{"formula": "MgMnNi2", "sg": "Fm-3m", "xc": "PBE", "site magnetic moment (max.) [μ_B]": 3.40, "μ0M [T]": 1.01, "magnitude of the spin polarisation of the Fermi-level density of states [%]": 40, "FM stabilisation energy against the most favourable competing order [meV per magnetic atom]": 34}
{"formula": "Ag3SO4", "sg": "Fm-3m", "xc": "r²SCAN+D4, quasi-harmonic to first order", "mean linear thermal expansion coefficient at room temperature from r2SCAN [ppm/°C]": 18.4, "mode-averaged Grüneisen parameter at room temperature calculated with the r²SCAN functional": 1.82}
{"formula": "MgMnFeOsO6", "sg": "R3", "xc": "r²SCAN", "mass per unit volume [g cm⁻³]": 6.67, "energy relative to competing phases [meV per atom]": 56, "cohesive energy (E_coh) [eV/atom]": 5.31}
{"formula": "RaTe2", "sg": "C2/c", "xc": "PBEsol", "net magnetic moment μ [μ_B/atom]": 0.00}
{"formula": "Cs2Mg(TeO3)2", "sg": "R-3m", "xc": "HSE06", "computed Eg (direct) [eV]": 5.10}
{"formula": "NaLiBa2H6", "sg": "Fm-3m", "xc": "r²SCAN", "energy relative to competing phases [meV per atom]": 13}
{"formula": "Sr3YTi2O8", "sg": "P4mm", "xc": "r²SCAN", "remark": "the magnetic order is undecided", "site magnetic moment (max.) [μ_B]": 0.30, "μ0M [T]": 0.04, "magnitude of the spin polarisation of the Fermi-level density of states [%]": 67, "FM stabilisation energy against the most favourable competing order [meV per magnetic atom]": 1}
{"formula": "LuTaO4", "sg": "I41/a", "xc": "PBE", "volume per atom [Å3/atom]": 12.2, "lab value": "LuTaO4 (P2/c): volume = 11.92 Å³/atom (diffraction)"}
{"formula": "KLiBe2As2", "sg": "P-3m1", "xc": "r²SCAN+rVV10", "mass per unit volume [g cm⁻³]": 3.18, "energy relative to competing phases [meV per atom]": 21, "cohesive energy (E_coh) [eV/atom]": 3.28}
{"formula": "BaFe2O2S2", "sg": "Pmna", "xc": "r²SCAN", "ΔEf [eV/atom]": -1.71}
{"formula": "BaHgSe2", "sg": "Amm2", "case": "gap: HSE06, wavelength: 589, thickness: 500", "xc": "r²SCAN+rVV10", "computed Kane energy at the minimum direct band gap [eV]": 1.61}
{"formula": "Tl2SbF5", "sg": "Cmcm", "xc": "PBE", "mass per unit volume [g cm⁻³]": 6.00, "cohesive energy (E_coh) [eV/atom]": 3.65}
{"formula": "CoSn(BO3)2", "sg": "R-3", "xc": "HSE06", "bandgap calculated with the HSE06 hybrid functional [eV]": 4.47}
{"formula": "rock-salt BaSe", "sg": "Fm-3m", "xc": "r²SCAN", "ΔEf [eV/atom]": -2.39, "lab value": "formation enthalpy = -89 kcal/mol, or -1.93 eV/atom (298.15 K)"}
{"formula": "Cr3MnB2", "sg": "F222", "xc": "r²SCAN", "mass per unit volume [g cm⁻³]": 6.92, "energy relative to competing phases [meV per atom]": 64, "cohesive energy (E_coh) [eV/atom]": 4.58, "density of states at the Fermi level [per eV per atom]": 0.56}
{"formula": "LaPdBi", "sg": "F-43m", "xc": "HSE06", "net magnetic moment μ [μ_B/atom]": 0.00}
{"formula": "K2InBi", "sg": "I41cd", "xc": "r²SCAN", "ΔEf [eV/atom]": -0.38}
{"formula": "Bi2MgTe4", "sg": "R-3m", "xc": "HSE06", "computed Eg (direct) [eV]": 1.32}
{"formula": "TlPt2Se3", "sg": "P-3m1", "xc": "HSE06", "computed Eg (direct) [eV]": 1.12}
{"formula": "KSmS2", "sg": "R-3m", "xc": "HSE06", "remark": "4f levels left out", "computed Eg (direct) [eV]": 3.67}
{"formula": "NaCu3Se2", "sg": "R3m", "xc": "HSE06", "ΔEf [eV/atom]": -0.47}
{"formula": "Ca2FeIrO6", "sg": "P21/c", "xc": "r²SCAN", "ΔEf [eV/atom]": -2.09}
{"formula": "LiInTeSe", "sg": "I212121", "xc": "HSE06", "computed electronic band gap [eV]": 2.40}
{"formula": "Cs2Mn3O4", "sg": "Ibam", "xc": "r²SCAN+rVV10", "volume per atom [Å3/atom]": 17.2}
{"formula": "NaBiTi2O6", "sg": "P4mm", "xc": "r²SCAN", "mass per unit volume [g cm⁻³]": 5.99, "energy relative to competing phases [meV per atom]": 60, "cohesive energy (E_coh) [eV/atom]": 5.56, "lab value": "Na0.5Bi0.5TiO3 (alloy, rhombohedral perovskite, R3c): density = 6.01 g/cm³ (ceramic, X-ray density, powder XRD Rietveld)"}
{"formula": "V3CP", "sg": "Cmcm", "xc": "r²SCAN", "volume per atom [Å3/atom]": 11.2}
{"formula": "KAuTe", "sg": "Imma", "xc": "HSE06", "computed electronic band gap [eV]": 1.32}
{"formula": "VBr5", "sg": "Pmmn", "xc": "HSE06", "computed electronic band gap [eV]": 1.45}
{"formula": "CdFeF4", "sg": "P21/c", "xc": "r²SCAN+U", "site magnetic moment (max.) [μ_B]": 3.47, "μ0M [T]": 0.00, "FM stabilisation energy against the most favourable competing order [meV per magnetic atom]": -11}
{"formula": "CdS2O7", "sg": "P21", "xc": "r²SCAN", "mass per unit volume [g cm⁻³]": 3.16, "energy relative to competing phases [meV per atom]": 6, "cohesive energy (E_coh) [eV/atom]": 4.10}
{"formula": "CaZnSiO4·H2O", "sg": "Cc", "xc": "r²SCAN+rVV10", "volume per atom [Å3/atom]": 10.6, "lab value": "volume = 10.78 Å³/atom (diffraction)"}
{"formula": "LaCuO3", "sg": "R-3c", "xc": "PBE", "volume per atom [Å3/atom]": 11.8, "lab value": "volume = 11.54 Å³/atom (diffraction)"}